First-principles data

crystal, symmetry, system, expt., method, remark, result
hexagonal MoSi2, -, "Cd substitutional on Si (CdSi), substituted fraction x = 1/18", -, DFT-HSE06, -, calculated widest gap near the Fermi level 0.236 eV; calculated gap between filled and empty levels 0.000 eV
SnSi6Ge7, "Cm, no. 8", -, -, DFT-PBEsol, -, calculated widest gap near the Fermi level 0.298 eV; calculated gap between filled and empty levels 0.298 eV
ZnGa2SSe3, "P1, no. 1", -, -, PBE0-1/3, -, calculated widest gap near the Fermi level 3.936 eV; calculated gap between filled and empty levels 3.936 eV
AlN, -, "Pt substitutional on Al (PtAl), substituted fraction x = 1/36", "undoped AlN (wurtzite, P63mc): band gap = 6.3 eV (298 K)", evGW0@r2SCAN, doubtful, calculated widest gap near the Fermi level 2.360 eV
BaScAgS2Se, "Cmcm, no. 63", "Cd substitutional on Ag (CdAg), substituted fraction x = 1/6", -, DFT-HSE06, -, calculated widest gap near the Fermi level 1.954 eV; calculated gap between filled and empty levels 0.000 eV
Cs3H2F, "P-3m1, no. 164", -, -, DFT (LDA), -, calculated widest gap near the Fermi level 2.413 eV; calculated gap between filled and empty levels 2.413 eV
ZrSi2C3, "Pmm2, no. 25", "neutral C vacancy (VC) (site 4 of 4), 48-atom simulation cell", -, HISS, -, calculated widest gap near the Fermi level 0.978 eV
BaSrTe2, P4/mmm, "neutral Te vacancy (next to 2 Ba and 4 Sr), 32-atom cell", -, DFT-HSE06, -, calculated widest gap near the Fermi level 1.817 eV; net spin moment of the cell 0.000 μB; largest spin moment on one atom 0.000 μB
Ge3Si11, "Cm, no. 8", -, -, DFT-PBEsol, -, calculated widest gap near the Fermi level 0.434 eV; calculated gap between filled and empty levels 0.434 eV
ScInF4, "C2/c, no. 15", -, -, DD-RSH-CAM, -, calculated widest gap near the Fermi level 4.819 eV; calculated gap between filled and empty levels 4.819 eV
In3Ga2AlAs6, Pmm2, "neutral As vacancy (site 2 of 4), 24-atom cell", -, r2SCAN+SOC, -, calculated widest gap near the Fermi level 0.408 eV; calculated gap between filled and empty levels 0.000 eV
ordered PbSe0.5Te0.5, "P4/mmm, no. 123", -, "PbSe0.5Te0.5 (alloy, Fm-3m): band gap = 0.3 eV (300 K, optical gap)", DFT-r2SCAN, -, calculated widest gap near the Fermi level 0.608 eV; calculated gap between filled and empty levels 0.608 eV
cubic perovskite SrSiO3, -, "Nb substitutional on Si (NbSi), 12.5% Nb-doped", -, DFT-HSE06, -, calculated widest gap near the Fermi level 2.707 eV; calculated gap between filled and empty levels 1.603 eV; net spin moment of the cell 1 μB; largest spin moment on one atom 0.751 μB
BiI, "P-1, no. 2", "neutral Bi vacancy (VBi) (site 4 of 4), 32-atom simulation cell", "BiI (C2/m): band gap = 0.17 eV (roughly, a direct gap, at 80 K, by angle-resolved photoemission, on a single crystal)", HSE06+D3(BJ), -, calculated widest gap near the Fermi level 0.777 eV; calculated gap between filled and empty levels 0.000 eV
ScSH, P-6m2, "Y substituting for Sc, 1 in 8", -, DD-RSH-CAM, -, calculated widest gap near the Fermi level 2.011 eV; calculated gap between filled and empty levels 2.011 eV
Li10C19PO20, "Cm, no. 8", -, -, MN15, -, calculated widest gap near the Fermi level 3.517 eV; calculated gap between filled and empty levels 3.517 eV; largest spin moment on one atom 0.224 μB
Ba3SrTa2O9, "P-3m1, no. 164", -, -, GW (G0W0 from r2SCAN), -, calculated widest gap near the Fermi level 5.251 eV; calculated gap between filled and empty levels 5.251 eV
PbC4O4, "I41/amd, no. 141", -, -, DFT-HSE06, -, calculated widest gap near the Fermi level 4.539 eV; calculated gap between filled and empty levels 4.539 eV
pyrochlore Ca2Ta2O7, -, -, -, DSH, -, calculated widest gap near the Fermi level 4.885 eV; calculated gap between filled and empty levels 4.885 eV
GdCuOSe, "P4/nmm, no. 129", "I substitutional on Se (ISe), substituted fraction x = 1/8", -, DFT-HSE06, -, calculated widest gap near the Fermi level 1.558 eV; calculated gap between filled and empty levels 0.000 eV
In3GaSe4, R3m, -, -, HSE06+D3(BJ), -, calculated widest gap near the Fermi level 1.109 eV; calculated gap between filled and empty levels 1.109 eV
ordered In0.75Al0.25P, "I-42m, no. 121", -, "In0.75Al0.25P (alloy, P63mc): band gap = 2.05 eV (nanostructure, 300 K, cathodoluminescence)", DFT-HSE06, -, calculated widest gap near the Fermi level 2.020 eV; calculated gap between filled and empty levels 2.020 eV
Ge2TeS2, "Cc, no. 9", "neutral S-on-Te antisite (STe), 30-atom simulation cell", -, DFT-HSE06, -, calculated widest gap near the Fermi level 2.284 eV; calculated gap between filled and empty levels 2.284 eV
YSc4InN6, "P3m1, no. 156", "neutral N vacancy (VN) (site 3 of 6), 36-atom simulation cell", -, DFT-HSE06, -, calculated widest gap near the Fermi level 0.939 eV; calculated gap between filled and empty levels 0.000 eV
In3PAs2, "P63mc, no. 186", "neutral As vacancy (VAs) (site 1 of 2), 36-atom simulation cell", "undoped In3PAs2 (alloy, F-43m): band gap = 0.7 eV (0 K, transmission edge and photoluminescence)", DFT-HSE06, -, calculated widest gap near the Fermi level 0.228 eV; calculated gap between filled and empty levels 0.000 eV; net spin moment of the cell 1 μB; largest spin moment on one atom 0.092 μB
Cu2GaAlS2Se2, C2, "Cl substituting for S, 12.5% Cl", -, vdW-DF, -, calculated widest gap near the Fermi level 0.622 eV; calculated gap between filled and empty levels 0.000 eV
ordered HfS1.5Se0.5, "P3m1, no. 156", -, -, evGW0@PBEsol, -, calculated widest gap near the Fermi level 1.394 eV; calculated gap between filled and empty levels 1.394 eV
Y2Si2O7, "P21/m, no. 11", -, -, optB88-vdW, -, calculated widest gap near the Fermi level 5.477 eV; calculated gap between filled and empty levels 5.477 eV
OsSi2, "Cmce, no. 64", "Ir substitutional on Os (IrOs) (site 1 of 2), substituted fraction x = 1/16", "undoped OsSi2 (β-FeSi2 type, orthorhombic, Cmce): band gap = 1.4 eV (300 K, indirect)", DFT-PBEsol, -, calculated widest gap near the Fermi level 0.768 eV; calculated gap between filled and empty levels 0.000 eV
NaAg2TlSe2, "P-3m1, no. 164", "As substitutional on Se (AsSe), substituted fraction x = 1/18", -, DFT-HSE06, -, calculated widest gap near the Fermi level 0.773 eV; calculated gap between filled and empty levels 0.000 eV
K2MnH6, "Fm-3m, no. 225", -, -, DD-RSH-CAM, -, calculated widest gap near the Fermi level 5.415 eV; calculated gap between filled and empty levels 5.415 eV; largest spin moment on one atom 3.058 μB
Zn8SSeTe6, "Pmm2, no. 25", "neutral native Te interstitial (Te_i), 32-atom simulation cell", -, MN12-SX, -, calculated widest gap near the Fermi level 2.119 eV; calculated gap between filled and empty levels 2.119 eV